* TeCl2F2 [#15]: r²SCAN+D4 volume per atom 24.3 Å³ per atom
* TiGeO4 [#119]: r2SCAN meta-GGA optical dielectric constant calculated with r2SCAN 4.87
* SnPbMg2Ba [#129], pair: Pb Sn: PET-MAD, in a cluster expansion on structures that the potential relaxed and DFT didn't order–disorder T_c (MLIP cluster expansion) 470 K, T for full site disorder (MLIP-based CE) 3390 K, antisite fraction at 1000 K from an MLIP-based cluster expansion 33.9 %, E_ord (MLIP-CE) 11 meV/atom
* β-AgMgSb [#129], share: 35: HSE06 with 35% exact exchange HSE06 bandgap (35% HF exchange) 0.00 eV [lab value: AgMgSb (I-4c2): band gap = 0.16 eV (estimate from experiment)]
* B2SO6 [#72]: r²SCAN+rVV10 (remark: without LO-TO splitting) highest-frequency Γ mode without LO–TO splitting 1333 cm-1
* Na2CuNbS4 [P-42m]: HSE06 hybrid DFT calculated band gap E_g 3.01 eV
* PbSr3S4 [#139]: r2SCAN meta-GGA D_calc 4.54 g/cm3, energy above the convex hull of competing phases 0 meV/atom, cohesion energy 4.52 eV per atom
* InZr2N MAX phase: r²SCAN+rVV10 volume per atom 17.3 Å³ per atom
* AgScS2 [R-3m]: r2SCAN meta-GGA calculated minimum direct band gap 2.08 eV
* Al9Ir3Th2 [#63]: r²SCAN, quasi-harmonic to first order mean linear thermal expansion coefficient at room temperature from r2SCAN 8.0 ×10⁻⁶ K⁻¹, average linear thermal expansion coefficient from 300 to 1000 K calculated with r2SCAN 8.7 ×10⁻⁶ K⁻¹, mode-averaged Grüneisen parameter at room temperature calculated with the r²SCAN functional 1.61, isochoric temperature derivative of pressure at room temperature from r2SCAN 3.46 MPa/K
* Ta3NbC4 [R-3m]: DFT (PBEsol) phonon-limited electrical resistivity at room temperature in the lowest-resistivity direction 17.08 μΩ cm, ratio of the largest to the smallest principal resistivity 1.08, square-wire resistivity ρ (w = 8 nm, T = 300 K) 26.4 μΩ cm
* KSbTe2 [#43]: r²SCAN+rVV10 enthalpy of formation -0.57 eV per atom
* BaLi2GeS4 [#121]: r²SCAN+rVV10 D_calc 3.28 g/cm3, energy above the convex hull of competing phases -24 meV/atom, cohesion energy 4.19 eV per atom [lab value: density = 3.303 g/cm³ (tetragonal, calculated from X-ray cell)]
* NbRu3C [Pm-3m]: r2SCAN meta-GGA energy width of the hyperbolic regime 0.00 eV, CIELAB chroma C*_ab 4, color coordinate L* 83, CIELAB a* -1, CIELAB b* -4, smallest eigenvalue of the plasma frequency tensor 4.28 eV
* BaZn3V2O10H2 [#166]: at 0 K, the Pockels tensor maximum clamped Pockels coefficient r^S 0.00 pm/V, largest clamped electro-optic figure of merit n³r/ε with ε along the field 0.00 pm/V, clamped n³r along the optimal direction 0.0 pm/V
* Hg2O [#63]: r²SCAN+rVV10 magnetization M 0.00 Bohr magnetons per atom
* Sn2ThTl2Te5 [#12]: r²SCAN+rVV10 D_calc 7.22 g/cm3, energy above the convex hull of competing phases 27 meV/atom, cohesion energy 3.69 eV per atom
* wurtzite MnO: r²SCAN+U volume per atom 13.3 Å³ per atom [lab value: volume = 13.26 Å³/atom (diffraction)]
* CaMgPb2 [Fm-3m], wavelength: 555, thickness: 10: DFT (PBEsol) smallest eigenvalue of the plasma frequency tensor 7.72 eV, intermediate-to-maximum principal plasma frequency ratio 1, reflectance at 555 nm 49 %, localized surface plasmon resonance quality factor −ε_1/ε_2 at 555 nm 0.41, color coordinate L* 77, CIELAB a* 12
* TcLaPO [#129]: PET-MAD, quasi-harmonic to first order (on a structure that the potential relaxed and DFT didn't) α_L (directional avg., 300 K, ML potential) 5.8 ×10⁻⁶ K⁻¹, mean linear thermal expansion coefficient from 300 to 1000 K predicted by a machine-learning potential 6.2 ×10⁻⁶ K⁻¹, average Grüneisen parameter at room temperature from a machine-learning potential 0.79, a-axis CTE at room temperature (MLIP) 5.9 ×10⁻⁶ K⁻¹, MLIP-predicted axial thermal expansion coefficient α_b at room temperature 5.9 ×10⁻⁶ K⁻¹, thermal expansion coefficient along the c axis at room temperature from a machine-learned potential 5.5 ×10⁻⁶ K⁻¹
* YPtSb [F-43m]: HSE06 hybrid DFT volume per atom 23.6 Å³ per atom [lab value: volume = 23.05 Å³/atom (diffraction)]
* Hg2CuSbF6 [#162]: r²SCAN+rVV10 photon-energy span of the optically clear window above the lowest-lying plasmon mode 0.00 eV, energy width of the hyperbolic regime 2.21 eV, CIELAB chroma C*_ab 14, color coordinate L* 73, CIELAB a* -2, CIELAB b* 13
* CdAg3Sr2 [#194]: a learned potential, which relaxed it where DFT didn't volume V from ML-potential-only geometry optimization 24.45 Å³ per atom, MLIP formation energy of the MLIP-relaxed structure -0.205 eV per atom, ML-predicted energy above hull at the ML-relaxed geometry 55 meV/atom
* LuPt2Zn3 [P6/mmm]: r2SCAN meta-GGA magnetization M 0.00 Bohr magnetons per atom
* Tl3AsTe3 [#160]: r²SCAN+rVV10 volume per atom 33.5 Å³ per atom
* BiLaOSe2 [#129]: r²SCAN+D4 lattice contribution to the thermal conductivity along the least conducting axis at room temperature, calculated by solving the BTE with the r²SCAN functional 0.55 W/mK, r2SCAN BTE mode-averaged phonon linewidth normalized by frequency at room temperature 4.1 %, ratio of the largest to the smallest principal lattice thermal conductivity at room temperature in r2SCAN with van der Waals interactions 6.5, phonon mean free path at which the normalized cumulative κ_L reaches 0.5 (BTE with r2SCAN, T = 300 K) 5.7 nm, isotropic average of the lattice thermal conductivity tensor at room temperature without isotopic disorder (phonon Boltzmann equation, r2SCAN meta-GGA) 2.58 W/mK, largest principal value of the lattice thermal conductivity tensor at room temperature from r²SCAN with van der Waals interactions 3.6 W/mK
* Cs2BiAuBr6 [Fm-3m]: HSE06 hybrid DFT calculated band gap E_g 0.85 eV
* Ag2BaSiSe4 [I222]: r²SCAN, averaged at 300 K ⟨m_h*⟩ 0.39 m0
* InSrN [#129], wavelength: 633, thickness: 10: r²SCAN+rVV10, from the optical spectrum conduction-electron plasma energy 3.84 eV
* TiNaKO3 [#63], gap: G0W0: the Bethe-Salpeter equation (on r²SCAN's bands) Bethe-Salpeter binding energy E_b of the first singlet exciton 1.832 eV, energy of the first bright exciton relative to the lowest singlet exciton 0.000 meV, energy of the first non-dark singlet exciton relative to the lowest singlet 0.000 meV, total oscillator strength of the lowest bright exciton 0.33 per nm³, lowest bright exciton oscillator strength for optimally polarised light 1.0 per nm³, ΔE_ST 77.5 meV
* HoCuAl2 [Cmcm]: phonons alone in r²SCAN, at 300 K mean free path of conduction electrons at room temperature with the r2SCAN meta-GGA 10.0 nm
* Eu2CuCoO6 [C2/m]: r²SCAN+U volume per atom 11.1 Å³ per atom